{"formula": "ScTi2PtN", "sg": "I4/mcm, no. 140", "xc": "r2SCAN", "resistivity ρ at 300 K [uOhm cm]": 37.1}
{"formula": "Cu3Au-type Ni3Sn", "experiment": "Ni3Sn (P63/mmc): resistivity 6.5 μΩ cm (single crystal, 300 K, resistivity with current along c)", "xc": "r2SCAN", "remark": "doubtful", "resistivity ρ at 300 K [uOhm cm]": 36.2}
{"formula": "BaSrZnGe", "sg": "Amm2", "xc": "r2SCAN", "remark": "doubtful", "resistivity ρ at 300 K [uOhm cm]": 286.8}
{"formula": "Ti2AlN", "sg": "P63/mmc", "experiment": "resistivity 25 μΩ cm (ceramic)", "xc": "PBEsol", "resistivity ρ at 300 K [uOhm cm]": 18.0}
{"formula": "TiMo2RuN2", "sg": "Imm2, no. 44", "xc": "r2SCAN", "resistivity ρ at 300 K [uOhm cm]": 78.6}
{"formula": "Zr2Ge", "sg": "P4/nmm", "xc": "PBEsol", "resistivity ρ at 300 K [uOhm cm]": 32.1}
{"formula": "LaYS2", "sg": "R-3m, no. 166", "xc": "r2SCAN", "resistivity ρ at 300 K [uOhm cm]": 21.0}
{"formula": "ZrInGa2", "sg": "I-4m2", "case": "on the lattice of ZrInAl2", "xc": "r2SCAN", "resistivity ρ at 300 K [uOhm cm]": 13.7}
{"formula": "RhAl3", "sg": "C2/c, no. 15", "xc": "r2SCAN", "resistivity ρ at 300 K [uOhm cm]": 27.7}
{"formula": "MoCu2", "sg": "I4/mmm, no. 139", "xc": "PBEsol", "resistivity ρ at 300 K [uOhm cm]": 10.5}
{"formula": "BaSrZn2SiAl", "sg": "P3m1", "xc": "PBEsol", "resistivity ρ at 300 K [uOhm cm]": 58.7}
{"formula": "Ti3Ni3GeSi2", "sg": "P-62m", "case": "on the lattice of Ti3Pd3GeSi2", "xc": "r2SCAN", "remark": "doubtful", "resistivity ρ at 300 K [uOhm cm]": 177.9}
{"formula": "Sc2GeN", "sg": "P63/mmc, no. 194", "xc": "r2SCAN", "resistivity ρ at 300 K [uOhm cm]": 39.9}
{"formula": "YTi2Ge2", "sg": "I4/mmm, no. 139", "xc": "PBEsol", "resistivity ρ at 300 K [uOhm cm]": 30.3}
{"formula": "Ta2Mo", "sg": "C2/m", "xc": "r2SCAN", "resistivity ρ at 300 K [uOhm cm]": 13.3}
{"formula": "LaNi3Ag2", "sg": "Cmmm, no. 65", "xc": "PBEsol", "resistivity ρ at 300 K [uOhm cm]": 19.4}